## FeO (space group P6_3/mmc), 120° spin spiral
DFT (LDA) results
DOS within ~0.4 eV of EF: 1.059 states/eV per atom
largest on-site spin moment: 3.313 Bohr magnetons
energy relative to the FM-initialized state: 81.82 meV per Fe atom
measured: FeO (Fm-3m): ordered moment = 4.03 μB (for Fe, for the composition Fe₀.₉₉O, at 8 K, by neutron diffraction, on a powder)

## ZrTi2MoN4 (space group R3m), -1.5% biaxial strain in the (0001) plane
DFT-r2SCAN results
a-axis length: 3.029 Å
c-axis lattice parameter: 30.61 Å
density ρ: 6.943 g cm⁻³
mean NN distance: 2.139 Å
shortest Zr–neighbor distance in the first coordination shell: 2.233 Å
longest Zr–neighbour distance in the first coordination sphere: 2.240 Å

## Zn2BeMg3S6 (space group Cm)
DFT-PBEsol results
hole effective mass (harmonic mean over directions): 0.721 m_e

## ZnNi2Ti (space group P4/mmm)
HSEsol results
bulk modulus B: 170 GPa

## PtSn2VS8 (space group P2/m)
r2SCAN+rVV10 results
DOS within ~0.4 eV of EF: 0.277 states/eV per atom
spin polarisation near the Fermi level: 55.35 %
largest on-site spin moment: 1.300 Bohr magnetons

## Ir2Ca5BaO12 (space group P1)
DFT-r2SCAN results
remark: doubtful
hole effective mass (harmonic mean over directions): 4.141 m_e

## Mo6NbTa5 (space group Immm), (100) biaxial strain, ε = -4.5%
DFT-r2SCAN results
calculated energy gap: 0.00 eV

## wurtzite CdO, initialized in the wurtzite phase
SevenNet-l3i5 (machine-learned potential) results
elastic stiffness c44: 19.85 GPa
Poisson's ratio (Voigt–Reuss–Hill average): 0.406
isotropic aggregate VP: 4.479 km s⁻¹
speed of sound (shear waves, polycrystal): 1.782 km s⁻¹
θD from elastic constants: 233.3 K
measured: CdO (cubic, Fm-3m): Debye temperature = 415 K